First-principles data

Crystal, Symmetry, Case, Method, Remark, Result, experiment
orthorhombic Pd₅NiSi₃ (palladium nickel silicide), "Amm2, orthorhombic", -, MACE-MPA-0 (machine-learned potential), -, Hill shear modulus 39.60 GPa; E_Hill 110.0 GPa; ν_VRH 0.389; longitudinal sound velocity v_l (polycrystalline) 4.957 km s⁻¹; transverse acoustic velocity v_T in polycrystalline form 2.111 km s⁻¹; Debye temperature from elastic constants 294.7 K, -
Hf2TiMoO8, P2, -, CHGNet 0.3.0 (machine-learned potential), -, Hill shear modulus 32.21 GPa; E_Hill 89.93 GPa; ν_VRH 0.396; longitudinal sound velocity v_l (polycrystalline) 5.362 km s⁻¹; transverse acoustic velocity v_T in polycrystalline form 2.226 km s⁻¹; Debye temperature from elastic constants 315.8 K, -
MgCo3O4, P3m1, -, rigid-ion Morse (force field), not the ground state, Hill shear modulus 32.64 GPa; E_Hill 89.62 GPa; single-crystal elastic constant C11 170.3 GPa; single-crystal elastic constant C12 109.2 GPa; single-crystal elastic constant C13 96.52 GPa; single-crystal elastic constant C33 129.6 GPa, -
tetragonal silicon disulfide, "I4̄2d, tetragonal", -, LDA, -, Hill shear modulus 22.47 GPa; E_Hill 55.57 GPa; single-crystal elastic constant C11 65.44 GPa; single-crystal elastic constant C12 0.48 GPa; single-crystal elastic constant C13 39.90 GPa, -
trigonal Co₂Ag intermetallic, "P3̄m1, trigonal", -, EAM (force field), -, Hill shear modulus 51.58 GPa; E_Hill 139.2 GPa; single-crystal elastic constant C11 238.4 GPa; single-crystal elastic constant C12 117.9 GPa; single-crystal elastic constant C13 103.9 GPa; single-crystal elastic constant C33 255.2 GPa, -
MgZnAl4O8, F-43m, -, rigid-ion Morse (force field), -, Hill shear modulus 83.64 GPa; E_Hill 222.5 GPa; single-crystal elastic constant C11 280.3 GPa; single-crystal elastic constant C12 187.9 GPa; single-crystal elastic constant C44 124.4 GPa; ν_VRH 0.330, -
monoclinic In₄GaAl₃N₈ (indium gallium aluminum nitride), "Cm, monoclinic", -, PET-OMat-S (machine-learned potential), -, Hill shear modulus 77.57 GPa; E_Hill 197.5 GPa; ν_VRH 0.273; H_V (empirical estimate) 11.71 GPa; longitudinal sound velocity v_l (polycrystalline) 6.651 km s⁻¹; transverse acoustic velocity v_T in polycrystalline form 3.717 km s⁻¹, -
inverse perovskite Ba₃PbO, "Pm3̄m, cubic", -, PBEsol, doubtful, Hill shear modulus 25.59 GPa; E_Hill 63.30 GPa; single-crystal elastic constant C11 73.73 GPa; single-crystal elastic constant C12 23.23 GPa; single-crystal elastic constant C44 25.82 GPa; ν_VRH 0.237, -
gamma′-trinickel aluminide, "Pm3̄m, cubic", -, MACE-MPA-0 (machine-learned potential), -, Hill shear modulus 75.22 GPa; E_Hill 195.2 GPa; single-crystal elastic constant C11 207.8 GPa; single-crystal elastic constant C12 136.8 GPa; single-crystal elastic constant C44 123.7 GPa; ν_VRH 0.297, "shear modulus = 77.3 GPa (L1_2), Young's modulus = 203.1 GPa (polycrystal, 298 K), C11 = 224.3 GPa (cubic L12, single crystal), C12 = 148.6 GPa (cubic, single crystal), C44 = 125 GPa (quoted from Yoo), Poisson's ratio = 0.3 (L1_2)"
trigonal Bi₅PSe₃Te₃, "P3m1, trigonal", -, GFN1-xTB (tight binding), -, Hill shear modulus 18.78 GPa; E_Hill 51.78 GPa; single-crystal elastic constant C11 97.54 GPa; single-crystal elastic constant C12 51.54 GPa; single-crystal elastic constant C13 61.93 GPa; single-crystal elastic constant C33 91.98 GPa, -
MoRe6Co, P-6m2, -, MACE-MPA-0 (machine-learned potential), -, Hill shear modulus 96.27 GPa; E_Hill 261.7 GPa; single-crystal elastic constant C11 441.9 GPa; single-crystal elastic constant C12 225.5 GPa; single-crystal elastic constant C13 226.5 GPa; single-crystal elastic constant C33 570.3 GPa, -
GaAlP2, P3m1, -, PET-MAD-S 1.6 (machine-learned potential), -, Hill shear modulus 48.85 GPa; E_Hill 121.9 GPa; single-crystal elastic constant C11 151.2 GPa; single-crystal elastic constant C12 52.17 GPa; single-crystal elastic constant C13 35.12 GPa; single-crystal elastic constant C33 178.4 GPa, -
tetragonal Cu₂Mn₂PAs, "P4mm, tetragonal", -, PET-OMat-S (machine-learned potential), -, Hill shear modulus 39.66 GPa; E_Hill 104.9 GPa; single-crystal elastic constant C11 149.9 GPa; single-crystal elastic constant C12 53.73 GPa; single-crystal elastic constant C13 73.28 GPa; single-crystal elastic constant C33 201.4 GPa, -
rhombohedral Cd₂TiGeO₆, "R3, rhombohedral", -, MACE-MPA-0 (machine-learned potential), -, Hill shear modulus 46.25 GPa; E_Hill 125.3 GPa; single-crystal elastic constant C11 264.4 GPa; single-crystal elastic constant C12 130.2 GPa; single-crystal elastic constant C13 82.56 GPa; single-crystal elastic constant C33 200.9 GPa, -
C40 chromium disilicide, -, -, MACE-MPA-0 (machine-learned potential), -, Hill shear modulus 138.7 GPa; E_Hill 339.7 GPa; single-crystal elastic constant C11 365.0 GPa; single-crystal elastic constant C12 84.41 GPa; single-crystal elastic constant C13 136.0 GPa; single-crystal elastic constant C33 424.6 GPa, "shear modulus = 147 GPa, Young's modulus = 354.6 GPa (single crystal), C11 = 372.2 GPa (single crystal), C12 = 45.3 GPa (single crystal), C13 = 82.6 GPa (single crystal), C33 = 385.2 GPa (single crystal)"
tetragonal Al₂AsBi, "P4̄m2, tetragonal", lattice parameters set to Al₂AsSb values, PBE, -, Hill shear modulus 30.07 GPa; E_Hill 77.73 GPa; single-crystal elastic constant C11 110.2 GPa; single-crystal elastic constant C12 28.87 GPa; single-crystal elastic constant C13 48.55 GPa, -
orthorhombic Mg₂CdZn₂S₅ (magnesium cadmium zinc sulfide), "Imm2, orthorhombic", -, MACE-MPA-0 (machine-learned potential), -, Hill shear modulus 22.36 GPa; E_Hill 59.67 GPa; ν_VRH 0.335; longitudinal sound velocity v_l (polycrystalline) 5.194 km s⁻¹; transverse acoustic velocity v_T in polycrystalline form 2.590 km s⁻¹; Debye temperature from elastic constants 306.3 K, -
tetragonal Al₂PAs, "P4̄m2, tetragonal", -, GFN1-xTB (tight binding), -, Hill shear modulus 33.45 GPa; E_Hill 86.40 GPa; single-crystal elastic constant C11 122.2 GPa; single-crystal elastic constant C12 31.47 GPa; single-crystal elastic constant C13 54.09 GPa; single-crystal elastic constant C33 97.70 GPa, -
monoclinic ScNbCl₈ (scandium niobium chloride), "P2, monoclinic", -, SevenNet-l3i5+D3(BJ) (machine-learned potential), -, Hill shear modulus 6.70 GPa; E_Hill 16.76 GPa, -
orthorhombic HfSn₃Se₈ (hafnium tin selenide), "Pmmm, orthorhombic", -, SevenNet-l3i5 (machine-learned potential), doubtful: it relaxed to a cell whose proportions differ from the given one's by over 8%, Hill shear modulus 10.05 GPa; E_Hill 28.10 GPa, -
SnPd3, Pm-3m, on the lattice of CoPd3, MACE-MPA-0 (machine-learned potential), -, Hill shear modulus 91.82 GPa; E_Hill 247.8 GPa; single-crystal elastic constant C11 347.1 GPa; single-crystal elastic constant C12 237.4 GPa; single-crystal elastic constant C44 129.7 GPa; ν_VRH 0.349, -
triclinic Li₂In₂SiGe₃O₁₂, "P1, triclinic", -, MACE-MPA-0 (machine-learned potential), -, Hill shear modulus 44.55 GPa; E_Hill 114.8 GPa; ν_VRH 0.288; longitudinal sound velocity v_l (polycrystalline) 5.735 km s⁻¹; transverse acoustic velocity v_T in polycrystalline form 3.128 km s⁻¹; Debye temperature from elastic constants 448.4 K, -
trigonal ZrMoN₂ (zirconium molybdenum nitride), "P3̄m1, trigonal", -, PET-OMat-S (machine-learned potential), -, Hill shear modulus 148.6 GPa; E_Hill 373.9 GPa; single-crystal elastic constant C11 392.6 GPa; single-crystal elastic constant C12 118.6 GPa; single-crystal elastic constant C13 214.0 GPa; single-crystal elastic constant C33 514.5 GPa, -
In2B2SbAs2P, Pmm2, -, PET-OMat-S (machine-learned potential), -, Hill shear modulus 33.22 GPa; E_Hill 86.38 GPa, -
tetragonal Fe₂Pt₃Ni₃ intermetallic, "P4̄m2, tetragonal", -, PET-OMat-S (machine-learned potential), -, Hill shear modulus 93.24 GPa; E_Hill 220.2 GPa; single-crystal elastic constant C11 188.5 GPa; single-crystal elastic constant C12 80.95 GPa; single-crystal elastic constant C13 72.05 GPa; single-crystal elastic constant C33 206.8 GPa, -
LuPt5, P6/mmm, -, PET-OMat-S (machine-learned potential), -, Hill shear modulus 69.81 GPa; E_Hill 186.2 GPa; single-crystal elastic constant C11 271.3 GPa; single-crystal elastic constant C12 154.6 GPa; single-crystal elastic constant C13 121.2 GPa; single-crystal elastic constant C33 342.2 GPa, -
trigonal Ru₂Ir₅Co₅ intermetallic, "P3m1, trigonal", -, PET-OMat-S (machine-learned potential), -, Hill shear modulus 127.8 GPa; E_Hill 326.0 GPa; single-crystal elastic constant C11 450.5 GPa; single-crystal elastic constant C12 148.9 GPa; single-crystal elastic constant C13 137.0 GPa; single-crystal elastic constant C33 427.8 GPa, -
orthorhombic YZrPt₂ intermetallic, "Amm2, orthorhombic", -, SevenNet-0 (machine-learned potential), -, Hill shear modulus 21.59 GPa; E_Hill 61.12 GPa; ν_VRH 0.415; longitudinal sound velocity v_l (polycrystalline) 3.626 km s⁻¹; transverse acoustic velocity v_T in polycrystalline form 1.381 km s⁻¹; Debye temperature from elastic constants 169.3 K, -
monoclinic CdMg₅Te₆ (cadmium magnesium telluride), "C2, monoclinic", -, LDA, -, Hill shear modulus 26.74 GPa; E_Hill 68.39 GPa; ν_VRH 0.279; longitudinal sound velocity v_l (polycrystalline) 4.026 km s⁻¹; transverse acoustic velocity v_T in polycrystalline form 2.229 km s⁻¹, -
ZrSSe, C2/m, -, PBE+D3(BJ), -, Hill shear modulus 26.76 GPa; E_Hill 64.56 GPa, -
tetragonal Ba₃ZrNb₂O₉ (barium zirconium niobium oxide), "P4/mmm, tetragonal", -, MACE-MPA-0 (machine-learned potential), -, Hill shear modulus 75.64 GPa; E_Hill 195.0 GPa; single-crystal elastic constant C11 287.8 GPa; single-crystal elastic constant C12 88.48 GPa; single-crystal elastic constant C13 87.98 GPa; single-crystal elastic constant C33 282.4 GPa, -
tetragonal GeSi₉, "I4̄m2, tetragonal", -, PET-OMAD-S (machine-learned potential), -, Hill shear modulus 49.43 GPa; E_Hill 124.4 GPa; single-crystal elastic constant C11 158.6 GPa; single-crystal elastic constant C12 36.68 GPa; single-crystal elastic constant C13 61.76 GPa; single-crystal elastic constant C33 133.3 GPa, -